formula	space group	functional	calculated electronic band gap [eV]	observed
MgBe3Te4	I-42m	r2SCAN	2.44	-
ZnSnO2	Pbca	HSE06	3.18	-
tetraarsenic tetrasulfide	P21/c	HSE06+D3	2.36	band gap 2.4 eV (α-realgar)
Nb4CAs3	P63/mmc	r2SCAN	0.00	-
MgZnSi2As4	I-4	r2SCAN	1.49	-
Cs7Rb2AuO	Cmcm	r2SCAN	0.00	-
La5AsS4	I4/mmm	r2SCAN+rVV10	0.00	-
aluminum tantalate	I41/a	HSE06	5.29	-
Al4GeSiTe2	P3m1	HSE06	0.45	-
Cr3Ni2N	P4132	r2SCAN	0.00	-
KInTe2	I4/mcm	HSE06	1.72	-
PTeI	R3m	HSE06+D3	0.90	-
Sc3InO6	R-3	HSE06	5.63	-
Li5BaYCdBiSb3	P3m1	r2SCAN	0.46	-
PbLa2Ti4O12	Amm2	HSE06	3.50	-
FeSnO3F	Amm2	r2SCAN+U	2.77	-
silver subfluoride	R-3m	r2SCAN	0.00	Ag2F (P-3m1): band gap 0 eV (a metal, no gap)
Ga4Sb3As	I-42m	HSE06	0.88	GaAs0.25Sb0.75 (alloy, F-43m): band gap 0.68 eV (polycrystal, 300 K, optical)
LiGe2SbTe4	R3m	HSE06	1.03	-
K2CuHgSiAs3	Pm	HSE06	0.73	-
KAl2GeAs	Pnma	HSE06	0.41	-
La2MgSnO6	P21/c	HSE06	5.81	-
CsInSi7Te12	P1	HSE06	2.46	-
InGaN2	Pmc21	r2SCAN+rVV10	0.84	In0.5Ga0.5N (alloy, wurtzite, P63mc): band gap 1.75 eV (film, 295 K, optical absorption)
ZnGa2SnP4	I-4	DD-RSH-CAM with spin-orbit coupling	1.85	-
tantalum dioxybromide	P4/mmm	DD-RSH-CAM with spin-orbit coupling	4.09	-
K3Bi3Ti4V2O18	Pm	HSE06	3.15	-
MoSi12As6	R-3	HSE06	0.00	-
SiO2	P21	HSE06	1.65	SiO2 (amorphous, fused silica): band gap 8.9 eV
Te2SO7	Pmn21	an optimally tuned hybrid with spin-orbit coupling	5.49	-
ZnGa2ON2	P3m1	HSE06	1.86	-
Li3NbO4	Pmn21	HSE06	6.95	-